crystal & symmetry & system & measured & functional & result \\
\hline
LiSiBO$_{4}$ & Pc, no. 7 & neutral Si monovacancy (V$_\text{Si}$), Si-rich limit & - & DFT-r2SCAN & E$_{f}$ 13.74 eV \\
Th3P4-type La$_{3}$S$_{4}$ & - & - & volume = 23.76 Å³/atom (diffraction) & DFT-r2SCAN & volume 24.0 Å³ per atom \\
60 nm P-doped Si (4×10²⁰ cm⁻³) on B-doped Si (1×10¹⁸ cm⁻³) after annealing at 1250 °C for 0.001 s with 0.62 times the interstitial concentration & - & - & - & VASP (LDA) & sheet resistance 84.0 Ω/sq; N$_{active}$ at the surface 35.0 10¹⁹ cm⁻³ \\
Al$_{2}$Ga$_{3}$Ge$_{3}$Te$_{4}$ & Pmn2$_{1}$, no. 31 & - & - & r2SCAN+rVV10 & enthalpy of formation -0.27 eV per atom \\
CN/Si$_{4}$/CH3 under 2.5% compressive strain at an electron density of 1.2×10¹³ cm⁻² & - & - & - & VASP (PBE, rigid bands) & bandgap Stark shift -37 meV; gate voltage -2.34 V; capacitance-equivalent thickness t$_{CET}$ 1.81 nm \\
LiSrAlF6 & P-31c & - & density = 3.45 g/cm³ (trigonal, 300 K) & r2SCAN+rVV10 & density 3.48 g/cm³; signed distance to the hull of all other phases (positive above) 7 meV per atom; cohesive energy E$_{c}$ 5.30 eV per atom \\
chalcopyrite copper aluminum sulfide & - & - & volume = 18.38 Å³/atom (diffraction) & DFT-HSE06 & volume 18.7 Å³ per atom \\
Ru$_{4}$BaB$_{4}$ & P4$_{2}$/n, no. 86 & - & - & DFT-PBE & enthalpy of formation -0.24 eV per atom \\
−1.5%-strained Ge(111) with a mixed 2:1 F/H termination & - & - & - & VASP (PBE) & ΔE of the grafting reaction -0.181 eV per site; ionisation energy 6.12 eV; surface electron affinity 6.03 eV \\
cesium hexafluoroplatinate(IV) & Fm$\bar{3}$m, no. 225 & - & - & DFT-r2SCAN & enthalpy of formation -2.41 eV per atom \\
Ni$_{2}$CoMg$_{2}$Si (110) & C2/m, no. 12 & - & - & DFT-r2SCAN & work function φ 3.41 eV \\
In$_{2}$Rb$_{2}$S$_{5}$ & C2/c, no. 15 & - & - & r2SCAN+rVV10 & net spin moment 0.00 Bohr magnetons per atom \\
NiCo$_{2}$Nb & P4/mmm, no. 123 & - & - & a learned potential, which relaxed it where DFT didn't & relaxed volume (MLIP only) 11.96 Å³ per atom; energy of formation from structural optimisation using only a machine-learning force field -0.173 eV per atom; ML-predicted energy above hull at the ML-relaxed geometry 23 meV per atom \\
PdAcGe$_{2}$ (103) & Immm, no. 71 & - & - & DFT-r2SCAN & surface energy γ 0.96 J m-2 \\
AlB & Cmcm, no. 63 & - & - & DFT-r2SCAN & volume 9.9 Å³ per atom \\
Li3N & P63/m & - & - & DFT-r2SCAN & net spin moment 0.00 Bohr magnetons per atom \\
GaN: the GaN(10−10) surface with 2 N and 4 H added, structure a7fa19 & - & - & - & our DFT code (PBEsol) & energy change from the start -7.07 eV \\
SnPd$_{2}$Ba$_{2}$ (20$\bar{1}$) & C2/c, no. 15 & - & - & DFT-r2SCAN & surface energy γ 0.61 J m-2 \\
GaInNi$_{4}$Tm$_{2}$ & Pmm2, no. 25 & - & - & DFT-PBEsol & enthalpy of formation -0.54 eV per atom \\
Ga$_{4}$Zr$_{5}$ & P6$_{3}$/mcm, no. 193 & - & - & DFT-r2SCAN & enthalpy of formation -0.61 eV per atom \\
strontium bromide iodide & Pnma, no. 62 & - & - & vdW-DF3-opt2 & enthalpy of formation -2.00 eV per atom \\
Ga$_{2}$IrLaGe & I4mm, no. 107 & - & - & DFT-r2SCAN & enthalpy of formation -0.80 eV per atom \\
CuLa$_{2}$Si$_{2}$ & Cmcm, no. 63 & - & - & DFT-PBEsol & density 5.94 g/cm³; N(E$_{F}$) 0.83 per eV per atom \\
(0001) surface of osmium at 1000 Pa and 50 °C & - & - & - & VASP (RPBE) & energy change of the most favourable swap with the second atomic layer 0.00 eV; O + H reaction barrier 1.48 eV; activation energy for OH + H 0.95 eV; decimal logarithm of the time required for cleaning, in s 8.99 \\